Calculated properties

| Compound | Space group | System | Theory | Remark | Result | observed |
|---|---|---|---|---|---|---|
| monoclinic In3AsS2Se4 | Cm | same cell size and shape as Sb3AsS2Se4 | DFT (LDA) | - | theoretical minimum direct band gap 0.425 eV | - |
| orthorhombic Ga3BP3Sb | Amm2 | - | hybrid DFT (HSE06) | - | theoretical minimum direct band gap 1.569 eV | - |
| orthorhombic AlTa7 | Cmmm | - | DFT (PBEsol) | - | V/N 17.4 Å^3/atom | - |
| rhombohedral HgCaBr2 | R-3m | - | DFT (r2SCAN) | doubtful | electron effective mass 0.70 m0 | - |
| orthorhombic SiS2 | - | - | HSE06+D3 | without LO-TO splitting | top zone-centre optical mode 637 cm-1 | highest zone-centre phonon = 630 cm⁻¹ (bulk chain structure of edge-sharing tetrahedra, Raman) |
| tetragonal GaZn2PN4 | I-4 | biaxially strained by +1% in the (001) plane | PBEsol+U | - | strain energy Es 1.505 meV atom⁻¹; mean in-plane stress (negative in compression) 2.478 GPa | - |
| rhombohedral ordered Cd0.6Hg0.4Se | R3m | - | DFT (r2SCAN) | without LO-TO splitting | top zone-centre optical mode 192 cm-1 | - |
| pyrite-type SiO2 | Pa-3 | - | PET-OMAD-S (machine-learned potential) | - | longitudinal acoustic velocity (polycrystalline average) 11.78 km s⁻¹; polycrystalline shear wave velocity 7.007 km s⁻¹; Debye temperature derived from elastic moduli 1187 K | SiO2 (amorphous): transverse speed of sound = 3.75 km/s (approximate); SiO2 (amorphous, fused quartz): longitudinal speed of sound = 5.96 km/s; SiO2 (phase not stated): Debye temperature = 586 K (single crystal) |
| hexagonal V4SiSnC2 | P-6m2 | - | PET-MAD-S 1.6 (machine-learned potential) | - | c44 127.3 GPa; Poisson's ratio (Voigt–Reuss–Hill average) 0.276; longitudinal acoustic velocity (polycrystalline average) 6.798 km s⁻¹; polycrystalline shear wave velocity 3.782 km s⁻¹; Debye temperature derived from elastic moduli 543.5 K | - |
| NaCdTeI | R3m | - | DFT (PBEsol) | - | lowest Γ-point phonon frequency excluding acoustic modes (imaginary reported as negative) 19.18 cm-1; mean electronic dielectric constant ε∞ 6.690; long-wavelength index of refraction (isotropic average) 2.587 | - |
| cubic ScY3P4 | Pm-3m | - | PET-OMAD-S (machine-learned potential) | - | polycrystalline shear wave velocity 3.485 km s⁻¹; Debye temperature derived from elastic moduli 416.9 K | - |
| tetragonal BaFr2Cl4 | I4/mmm | - | hybrid DFT (HSE06) | - | theoretical minimum direct band gap 5.591 eV | - |
| cubic PdCaF6 | Fm-3m | - | DFT (r2SCAN) | - | theoretical VBM–CBM gap 2.57 eV | - |
| cubic InCu4Ca | F-43m | ε_[001] = -1.5%, uniaxial | DFT (PBEsol) | without LO-TO splitting | top zone-centre optical mode 264 cm-1 | - |
| orthorhombic BSeF | Amm2 | - | r2SCAN+D3(BJ) | - | reciprocal of the direction-averaged inverse hole effective mass 0.725 m0 | - |
| rock-salt CdS | Fm-3m | +1% biaxial strain in the (001) plane | DFT (PBEsol) | - | V/N 19.9 Å^3/atom | unstrained CdS (F-43m): volume = 24.81 Å³/atom (diffraction) |